1. tetragonal GdCrO4 in I4_1/amd, No. 141: r²SCAN+U cell volume per atom 13.6 Å³ per atom [expt.: volume 13.66 Å³/atom (diffraction)]
2. rhombohedral TlCuTa2S4 in R3m, No. 160: r²SCAN+rVV10 cell volume per atom 19.0 Å³ per atom
3. GaS in R-3m: r²SCAN+rVV10 cell volume per atom 21.6 Å³ per atom [expt.: GaS (P63/mmc): volume 21.57 Å³/atom (diffraction)]
4. monoclinic KMnF4 in C2/c, No. 15: r2SCAN cell volume per atom 14.3 Å³ per atom [expt.: KMnF4 (P21/c): volume 14.15 Å³/atom (293 K, diffraction)]
5. scheelite LaNbO4: r²SCAN+rVV10 cell volume per atom 14.0 Å³ per atom [expt.: LaNbO4 (C2/c): volume 13.95 Å³/atom (diffraction)]
6. Hf2Ni3Si4 in Cmce: PBE cell volume per atom 13.6 Å³ per atom
7. PbHfO3 in R3c: r2SCAN cell volume per atom 14.2 Å³ per atom [expt.: PbHfO3 (Pbam): volume 13.97 Å³/atom (diffraction)]
8. tetragonal Zr5Nb9C4 in P4mm, No. 99: r2SCAN cell volume per atom 16.3 Å³ per atom
9. trigonal BaMg2N2 in P-3m1, No. 164: r2SCAN cell volume per atom 15.7 Å³ per atom
10. orthorhombic Cs3Ni2I7 in Pmm2, No. 25: r²SCAN+rVV10 cell volume per atom 45.8 Å³ per atom
11. orthorhombic SmLuO3 in Pnma, No. 62: PBE cell volume per atom 14.2 Å³ per atom
12. monoclinic As2PoTe2 in P2_1/c, No. 14: r²SCAN+rVV10 cell volume per atom 31.4 Å³ per atom
13. orthorhombic Th3Mn2Co2Si4 in Immm, No. 71: r2SCAN cell volume per atom 18.8 Å³ per atom
14. cubic Na2IrTl in Fm-3m, No. 225: r2SCAN cell volume per atom 20.1 Å³ per atom
15. cubic Cs2SbBr6 in Fm-3m, No. 225: HSEsol cell volume per atom 35.0 Å³ per atom
16. triclinic K2SnBr6 in P1, No. 1: PBEsol cell volume per atom 37.6 Å³ per atom